Calculated properties

ordered MnS₀.₅Te₀.₅ (#8), on the lattice of Cd2STe / DFT (PBE) (remark: doubtful) / electron effective mass 2.58 mₑ
NdAlGe (I41md), +2.4% biaxial strain in the (001) plane, other dimensions held / DFT-LDA / N(E) within ~0.2 eV of EF 4.200 states/eV per atom / spin polarisation near the Fermi level 92.44 % / maximum local spin moment 3.111 μ_B / elastic strain energy 12.07 meV atom⁻¹ / avg. in-plane stress (+ = tension) 3.403 GPa [expt.: unstrained NdAlGe (tetragonal LaPtSi type, I41md): ordered moment = 3.03 μB (for Nd, 1.5 K, single crystal neutron diffraction)]
Cd2SSe (P-4m2), +3% biaxial strain in the (001) plane / vdW-DF-cx / lowest optical phonon frequency at Γ (imaginary shown as negative) 48.32 cm⁻¹
ordered Hf₀.₇₅Zr₀.₂₅Se₁.₂₅Te₀.₇₅ (#6), -1.5% biaxial strain in the (001) plane / r2SCAN+rVV10 / theoretical band gap Eg 0.00 eV
L12 FeNi₃ / DFT-LDA / total magnetic moment per atom 1.15 μB/atom [expt.: saturation moment per atom = 1.22 μB (single crystal, 300 K, atomically ordered, volume magnetization)]
ordered SnSi₁.₅Ge₀.₅C₂ (#160) / MACE-MPA-0 (machine-learned potential) / volume per atom 14.8 A^3/atom
Al₃AsP₂ (#44) / DFT (PBEsol) / formation energy per atom -0.52 eV/atom
CdCu₂GeO₄ (#107) / SevenNet-0 (machine-learned potential) / lowest optical phonon frequency at Γ (imaginary shown as negative) -188.2 cm⁻¹
Ag₂O₆SiTe (#146) / DFT-LDA / lattice parameter along the a axis 4.967 Å / c lattice constant 16.59 Å / crystallographic density Dx 6.569 g/cm3 / mean nearest-neighbour distance 1.915 Å / d_min(Si–first shell) 1.784 Å / maximum first-shell Si–neighbour separation r_max 1.812 Å
ordered In₀.₇₅Ga₀.₂₅Sb (#156), +3% biaxial strain in the (0001) plane / DFT (PBEsol) / avg. in-plane stress (+ = tension) 2.529 GPa
ordered Hg₀.₅Zn₀.₅S (#160), -1.6% biaxial strain in the (11-20) plane / DFT (PBE) / elastic strain energy 3.854 meV atom⁻¹ / avg. in-plane stress (+ = tension) -1.649 GPa
Ba₂NbO₆Sc (#123) / DFT (PBE) / formation energy per atom -3.07 eV/atom
ordered Ge₁.₅Si₁.₅N₄ (#5), +1.6% biaxial strain in the (001) plane, other dimensions held / SevenNet-0 (machine-learned potential) / elastic strain energy 8.774 meV atom⁻¹ / avg. in-plane stress (+ = tension) 8.000 GPa
Al₃AsGa₃P₅ (#156) / PET-OMat-S+D3(BJ) (machine-learned potential) / isotropic shear modulus μ (Hill approximation) 44.99 GPa / aggregate Young's modulus Y (VRH) 114.1 GPa / elastic stiffness c11 147.0 GPa / elastic stiffness c12 57.77 GPa / elastic stiffness c13 37.99 GPa / elastic stiffness c33 175.2 GPa
ceria (CeO₂), -2% biaxial strain in the (111) plane / DFT-LDA (remark: doubtful) / electron effective mass 3.22 mₑ
ordered WGe₀.₅Si₁.₅ (#38), +1.6% biaxial strain in the (001) plane, other dimensions held / PW91 / N(E) within ~0.2 eV of EF 0.123 states/eV per atom
VWGe4 (Pmc21) / r2SCAN meta-GGA / volume per atom 15.4 A^3/atom
Al₂In₂N₃Sb (#156), at 2 GPa / r2SCAN+D3(BJ) / lattice parameter along the a axis 3.193 Å / c lattice constant 14.45 Å / crystallographic density Dx 5.820 g/cm3 / mean nearest-neighbour distance 2.064 Å / d_min(Al–first shell) 1.867 Å / maximum first-shell Al–neighbour separation r_max 1.923 Å
wurtzite InN (#186) / HSEsol / theoretical band gap Eg 0.65 eV [expt.: band gap = 0.7 eV (300 K, direct)]
O₂Si (#15) / rigid-ion Morse (force field) (remark: doubtful: it relaxed to a cell whose proportions differ from the given one's by over 8%) / volume per atom 13.3 A^3/atom [expt.: volume = 17.22 Å³/atom (diffraction)]
Al₂BaO₆Zr (#123) / r2SCAN meta-GGA / volume per atom 10.5 A^3/atom
Co₂Ni₂PdPt₃ (#25), -3% biaxial strain in the (100) plane, other dimensions held / MACE-MPA-0 (machine-learned potential) / elastic strain energy 40.67 meV atom⁻¹ / avg. in-plane stress (+ = tension) -17.46 GPa
ordered PbS₀.₅Se₀.₅ (#166) / SCAN (remark: doubtful: it includes the strain energy of another functional's geometry) / formation energy per atom -0.59 eV/atom
Br₃Si (#12), +1.12% shear strain between [100] and [010] / rev-vdW-DF2 / theoretical smallest direct gap 3.819 eV
Nb2O5 (Pmmn) / DFT-LDA (remark: doubtful: it includes the strain energy of another functional's geometry) / energy per atom referenced to the I4/mmm structure -175.8 meV atom⁻¹
ordered In₀.₅Ga₀.₅P (#156) / PBE+D3(BJ) / volume per atom 23.0 A^3/atom
GaKSe₂ (#122) / PBEsol+D3 / directional harmonic mean hole mass ⟨1/mh*⟩⁻¹ 0.526 mₑ
YVSe4 (P3m1) / DFT-LDA (remark: doubtful: it includes the strain energy of another functional's geometry) / formation energy per atom -0.88 eV/atom
Pb2OBr2 (Cmmm) / HSE06@PBE / theoretical smallest direct gap 2.288 eV
FeO₄ (#15) / rev-vdW-DF2 / electron effective mass 1.95 mₑ
ordered Zr₀.₅Ti₀.₅CrN₂ (#10) / r2SCAN meta-GGA (remark: doubtful) / total magnetic moment per atom 0.51 μB/atom
GaS, sheet, +2.4% biaxial strain in its plane / WC (remark: without LO-TO splitting) / highest Γ-point phonon frequency 349 cm⁻¹